| Crystal | Space group | System | Functional | Remark | Result | lab value |
|---|---|---|---|---|---|---|
| AgCuAl2 | P3m1, no. 156 | - | SevenNet-0 (machine-learned potential) | - | incompressibility 102 GPa | - |
| double perovskite Cs2AgInF6 | Fm-3m | +3% uniaxial strain along [001], other dimensions held | PBEsol | - | calculated energy gap 1.86 eV | - |
| KLaTi2O6 | P4/mmm, no. 123 | - | r2SCAN | doubtful: it includes the strain energy of another functional's geometry | ΔE vs. Pmm2 order 18.51 meV atom⁻¹ | - |
| TiN | - | - | MS2 | doubtful | N(E) within ~0.2 eV of E_F 0.408 states/eV per atom | - |
| KNi2PBr | I4mm, no. 107 | P = 4 GPa | WC | - | cell volume per atom 17.8 A^3/atom | - |
| Ag2MnSnS4 | I-42m, no. 121 | biaxially strained by +1% in the (001) plane | revPBE | - | highest spin moment of any atom 4.080 μ_B | - |
| ordered AlSe0.5S0.5 | P-6m2, no. 187 | P = 4 GPa | r²SCAN+D3(BJ) | - | cell volume per atom 21.2 A^3/atom | - |
| BaCd2PAs | P4mm, no. 99 | with the lattice vectors of BaCa2PAs | PET-OMat-S+D3(BJ) (machine-learned potential) | - | incompressibility 15 GPa | - |
| ZrNiSn | F-43m, no. 216 | with the lattice vectors of ZrPtSn | MACE-MPA-0+D3(BJ) (machine-learned potential) | - | Voigt–Reuss–Hill shear modulus 55.02 GPa; Young's modulus E in the Hill approximation 131.0 GPa; elastic stiffness c11 134.4 GPa; elastic stiffness c12 38.55 GPa; elastic stiffness c44 60.34 GPa; ν (Hill average) 0.190 | unstrained ZrNiSn (half-Heusler, F-43m): shear modulus 75.1 GPa (isotropic polycrystal, printed as c44, RUS), Young's modulus 187.7 GPa (polycrystal, hot-pressed, RUS), Poisson's ratio 0.262 (polycrystal, RUS) |
| Pd2Ge | P6_3/mmc, no. 194 | P = 7.5 GPa | PBEsol | - | volumetric change -3.740 % | - |
| InGaPAs | Pmm2, no. 25 | -1.2% uniaxial strain parallel to [010] | PBE | - | lattice constant a 4.112 Å; b 4.088 Å; c 5.913 Å; calculated density 4.851 g/cm³; mean NN distance 2.480 Å; shortest As nearest-neighbour distance 2.486 Å | - |
| InGaAlP3 | Cm, no. 8 | +1.5% biaxial strain parallel to (100), zero out-of-plane strain | HSE06@PBE | - | calculated energy gap 2.04 eV | - |
| AlTaO4 | Pc, no. 7 | - | r2SCAN | - | cell volume per atom 9.7 A^3/atom | AlTaO4 (C2/m): volume 11.73 Å³/atom (diffraction) |
| Ge2Al2O5 | P-3m1, no. 164 | - | rVV10 | - | lowest Γ-point phonon frequency excluding acoustic modes (imaginary reported as negative) -151.1 1/cm | - |
| K4ZnHgCl8 | Pm | - | r²SCAN+rVV10 | - | calculated energy gap 3.51 eV | - |
| Sc10FeSnGe6 | P-31m, no. 162 | - | PBE | - | lattice constant a 8.295 Å; c 5.955 Å | - |
| TaVWN3 | Amm2, no. 38 | +2.4% uniaxial strain parallel to [001] | PET-OMat-S (machine-learned potential) | - | cell volume per atom 10.2 A^3/atom | - |
| Sr2RuSnO6 | P4/mmm, no. 123 | - | PBE | doubtful | net magnetization 0.15 μ_B/atom | - |
| AlGaNP | Pm, no. 6 | - | PET-OMat-S (machine-learned potential) | - | cell volume per atom 15.7 A^3/atom | - |
| LaAlO3 | P6_3/mmc, no. 194 | - | PBE | - | calculated density 5.131 g/cm³; mean NN distance 1.983 Å; lattice constant a 3.750 Å; c 11.37 Å; shortest distance between aluminum and a neighbouring atom 1.779 Å | LaAlO3 (rhombohedral perovskite, R-3c): density 6.51 g/cm³ |
| Au2BiScO4 | P-3m1 | - | mBJ | - | hole effective mass (harmonic mean over directions) 0.640 mₑ | - |
| HfWTiO6 | Imm2, no. 44 | - | PBE | doubtful | net magnetization 0.22 μ_B/atom | - |
| Mn3Co3GaGe | P4mm | -2% uniaxial strain along [001] | PBEsol | - | calculated energy gap 0.00 eV | - |
| InGa2AlP4 | Pm, no. 6 | biaxially strained by +0.5% in the (010) plane | PBE | - | strain energy per atom 0.481 meV atom⁻¹; average in-plane stress (σ_xx + σ_yy)/2 (tensile > 0) 0.772 GPa | - |